Computed values

* Nb₅Ga [P2/m], under uniaxial strain of +1.5% in the [100] direction, other dimensions fixed: LDA calculated band gap 0.0 eV
* HfNb₂CN₂ [Immm]: PET-OMat-S (machine-learned potential) frequency of the lowest Γ-point optical mode (negative values denote imaginary frequencies) 93.12 cm⁻¹
* BaZrV₂O₈ [P3̄m1]: HSE06 calculated min. direct gap 4.622 eV
* LaSc₂NO₂ [P3̄m1]: WC V/N 13 Å³ per atom
* CsAgS [P6̄m2]: r²SCAN formation energy per atom -0.8 eV/atom
* MgTe [P4₂/mnm], pressurized to 1.5 GPa: PBEsol V/N 33 Å³ per atom; vs experimental value: MgTe (P63mc) at ambient pressure: volume 33.00 Å³/atom (diffraction)
* W2RuCu [Cmmm]: PET-OMAD-S (machine-learned potential) compression modulus 271 GPa
* Ba₂RuH₆ [Fm3̄m]: WC V/N 14 Å³ per atom
* MgGeO₃ [P2₁/m], +3.6% biaxial strain parallel to (001): HSE06+D3 frequency of the lowest Γ-point optical mode (negative values denote imaginary frequencies) 88.76 cm⁻¹
* Ca₃YLu₂Co₆ [Cmmm]: HSE12 electronic density of states near the Fermi level (within about 0.4 eV) 0.425 states/eV per atom
* Al₄NP₂As [R3m]: r²SCAN (remark: doubtful: the gap is so narrow that the bands may be inverted) directionally averaged hole effective mass (harmonic mean) 0.324 m_e
* Ga4PAs3 [Pm]: PET-OMAD-S (machine-learned potential) compression modulus 67 GPa
* LiZnAs [P6₃mc]: DD-RSH-CAM calculated min. direct gap 1.323 eV; vs experimental value: LiZnAs (F-43m): band gap 1.5 eV (direct)
* Li2O [Pnma], -1.2% biaxial strain in the (001) plane: PBEsol frequency of the lowest Γ-point optical mode (negative values denote imaginary frequencies) 156.6 cm⁻¹, average ε∞ 3.091, long-wavelength index of refraction (isotropic average) 1.758; vs experimental value: unstrained Li2O (Fm-3m): electronic permittivity 2.68 (infrared reflectivity), refractive index 1.644 (at 589 nm, handbook value)
* Zr₂Mo₂C₃ [R3̄m]: PET-OMat-S (machine-learned potential) formation energy per atom -0.6 eV/atom
* B₄P₃Sb [P3m1], +1% axial strain in the [11̄00] direction: GFN1-xTB (tight binding) total energy per atom referenced to zero strain 1.247 meV/atom, uniaxial tensile stress (negative in compression) 3.029 GPa
* Cs₂LiGaF₆ [Fm3̄m]: LDA (remark: doubtful: it includes the strain energy of another functional's geometry) formation energy per atom -3.0 eV/atom
* ordered CsSbS₀.₅TeSe₀.₅ [P1]: PET-MAD-S 1.6 (machine-learned potential) formation energy per atom -0.7 eV/atom
* SrCuO₆I [P312]: HISS (remark: doubtful) directionally averaged hole effective mass (harmonic mean) 6.071 m_e
* ordered In₀.₂₅Al₀.₇₅P₀.₅As₀.₅ [R3m], pressurized to 2 GPa: GFN1-xTB (tight binding) V/N 22 Å³ per atom
* Ag₂Zn [I4/mmm], +1.2% biaxial strain parallel to (100): LAK calculated band gap 0.0 eV
* ordered NaGa₀.₅Al₀.₅O₂ [I4̄]: r²SCAN+D3(BJ) (remark: doubtful: it includes the strain energy of another functional's geometry) formation energy per atom -2.4 eV/atom
* MgCd₂S₃ [P3̄m1], +4.5% biaxial strain parallel to (0001): LDA (VWN) calculated min. direct gap 1.179 eV
* B1 CdO, -0.8% axial strain in the [001] direction: r²SCAN frequency of the lowest Γ-point optical mode (negative values denote imaginary frequencies) 255.4 cm⁻¹